Calculated properties

crystal; symmetry; case; measured; method; remark; result
Co3Pd2Fe3; P3m1; -; -; HSE06; doubtful: it includes the strain energy of another functional's geometry; formation energy from the elements -0.06 eV/atom
orthorhombic AlNSe2Zn2; Cmc2_1; -; -; HSE06; -; average electron effective mass 0.18 m_e
orthorhombic Fe2InY2; Cmmm; (010) in-plane biaxial strain of -1.6%; -; optPBE-vdW; -; "density of electronic states g(E) within roughly 0.2 eV on either side of the Fermi level 0.999 states/eV per atom; strain energy per atom 4.950 meV/atom; average in-plane normal stress (+ tensile, − compressive) -2.279 GPa"
rhombohedral Co3IrY2; R-3m; -; -; PBEsol; doubtful: it relaxed to a cell whose proportions differ from the given one's by over 8%; magnetization M 0.32 Bohr magnetons per atom
orthorhombic Nb6PbS16; Amm2; at 2 GPa; -; SCAN+rVV10; -; density of electronic states g(E) within roughly 0.4 eV on either side of the Fermi level 0.265 states/eV per atom
C18H16N4O2; P-1; at 6 GPa; -; LMBJ; doubtful; hole effective mass mh* harmonically averaged over directions 3.057 m_e
zinc-blende MnTe; -; (111) in-plane biaxial strain of -1.5%; MnTe (zincblende, F-43m): band gap 3.18 eV (film, 10 K); HSE06; doubtful; calculated bandgap energy 1.09 eV
tetragonal AsNi6Ti; P4/mmm; -; -; r2SCAN; -; formation energy from the elements -0.30 eV/atom
trigonal Se; P3121; +4.5% uniaxial strain along [11-20]; unstrained Se (P3221): volume 27.10 Å³/atom (diffraction); r2SCAN+D3(BJ); -; atomic volume 27.5 Å^3/atom
triclinic Cl3I; P-1; -; formation enthalpy -89.5 kJ/mol (298 K); r2SCAN+D3(BJ); -; formation energy from the elements -0.42 eV/atom
Pb3Be3S2Se4; Cm; -1.5% uniaxial strain along [010]; -; PBEsol; doubtful; average electron effective mass 0.82 m_e
cubic Ba2O6SnTi; Fm-3m; -4.5% [110] uniaxial strain, lateral dimensions fixed; -; GW (G0W0 from PBE); -; calculated bandgap energy 4.98 eV
HBr phase III; Cmc21; -; a = 6.12, b = 5.44, c = 5.614 Å (diffraction, on the paper's own axes); r2SCAN+D3(BJ); doubtful; "lattice parameter a 6.199 Å; cell parameter along the c axis 5.404 Å"
rhombohedral Co2Cu2Ni; R-3m; -; -; r2SCAN-L; doubtful: it includes the strain energy of another functional's geometry; formation energy from the elements 0.07 eV/atom
cubic GaNiPtRh; F-43m; (110) in-plane biaxial strain of +2.25%; -; PBEsol+DMFT; -; calculated bandgap energy 0.00 eV
tetragonal AgAl2CuS4; I-42m; -; -; MS1; -; calculated smallest valence-to-conduction band gap at the same k-point 1.893 eV
Sr2Ga2Bi; Cmmm; +3% biaxial strain in the (001) plane, other dimensions held; -; r2SCAN; -; "density of electronic states g(E) within roughly 0.2 eV on either side of the Fermi level 0.528 states/eV per atom; average in-plane normal stress (+ tensile, − compressive) 2.618 GPa"
Ge3S2Te4; P3m1; at 1 GPa; -; HSE06; -; density of electronic states g(E) within roughly 0.2 eV on either side of the Fermi level 0.476 states/eV per atom
Sn4Ge4SeSTe6; Pm; +1% biaxial strain in the (001) plane; -; HSE06; -; "lattice parameter a 7.417 Å; b 4.285 Å; cell parameter along the c axis 14.68 Å; mass density 5.928 g cm⁻³; average nearest-neighbor distance 2.863 Å; minimum first-shell distance around Sn 2.712 Å"
monoclinic CCl3F3Si; C2/m; -; -; r2SCAN-L; doubtful: it includes the strain energy of another functional's geometry; formation energy from the elements -1.44 eV/atom
rhombohedral Mg2S3Te2Zn3; R3m; -; -; HSE06; -; atomic volume 24.7 Å^3/atom
rhombohedral C3N2NbZr4; R-3m; -; -; SG4; -; formation energy from the elements -1.30 eV/atom
Sn5STe4; Imm2; -; -; r2SCAN+rVV10; doubtful: it includes the strain energy of another functional's geometry; formation energy from the elements -0.30 eV/atom
monoclinic CNNbTa; C2/m; -; -; r2SCAN; -; atomic volume 11.1 Å^3/atom